DFT results

Ca$_{2}$Au$_{2}$CoNiP$_{4}$ [C222] was studied in HSE06 hybrid DFT, where its total magnetic moment per atom equals 0.18 μB per atom.
Within HSE06 hybrid DFT, Rb$_{3}$NbSeTe$_{3}$ [R3m] (biaxial ε$_{∥}$ = -2.4%, (0001) plane) is found to have a computed smallest direct gap of 1.865 eV.
Within r2SCAN+D3(BJ), Pt5Se6Te4 [P3m1] (+0.75% uniaxial strain along [11-20]) is found to have a DOS within ~0.4 eV of E$_{F}$ of 0.308 states/eV per atom, an energy difference ΔE with respect to the unstrained lattice of 0.478 meV atom⁻¹ and a uniaxial stress (tension positive) of 0.924 GPa.
Within DFT (PBEsol), intermetallic CaAlYZn [P4mm] is found to have a bulk modulus B$_{0}$ of 50 GPa.
Within DFT (PBEsol), intermetallic Mg$_{5}$Au$_{3}$ [Cmmm] is found to have a DOS within ~0.2 eV of E$_{F}$ of 0.279 states/eV per atom, a Voigt–Reuss–Hill shear modulus of 33.67 GPa, a VRH Young's modulus of 87.31 GPa, a VRH Poisson's ratio of 0.297, a polycrystalline P-wave velocity of 3.774 km s⁻¹ and a polycrystalline shear wave velocity of 2.029 km s⁻¹.
Within PET-OMAD-S (machine-learned potential), the lanthanum thallium carbide La$_{3}$TlC [Pm$\bar{3}$m] is found to have an average volume per atom of 28.0 Å³ per atom.
Within DFT (PBEsol), WVSi$_{2}$C$_{4}$ [P3m1] is found to have an average volume per atom of 11.1 Å³ per atom.
Within vdW-DF2, Hg$_{3}$As$_{2}$I$_{2}$ [C2/m] (remark: without LO-TO splitting) is found to have a maximum zone-center phonon frequency (no LO-TO splitting) of 208 cm⁻¹.
Cd3Zn3S2Te4 [Cm] (+1.5% biaxial strain in the (001) plane, other dimensions held) was studied in Stillinger-Weber (force field), where its energy difference ΔE with respect to the unstrained lattice equals 5.338 meV atom⁻¹ and its average in-plane normal stress (+ tensile, − compressive) equals 1.997 GPa.
Within r2SCAN meta-GGA, the scandium yttrium nitride Sc$_{4}$Y$_{3}$N$_{7}$ [R3m] is found to have a computed smallest direct gap of 1.075 eV.
Measurements on Ba3Sc2Cu2O5S2 (I4/mmm) find a band gap of 3.24 eV (powder, diffuse reflectance). Within evGW@r2SCAN, Ba$_{3}$Sc$_{2}$Cu$_{2}$O$_{5}$S$_{2}$ [I4/mmm] is found to have a computed smallest direct gap of 3.186 eV.
the rubidium calcium tantalum oxide RbCa$_{2}$TaO$_{5}$ [Immm] was studied in r2SCAN meta-GGA (remark: doubtful), where its hole effective mass m$_{h}$* harmonically averaged over directions equals 2.128 mₑ.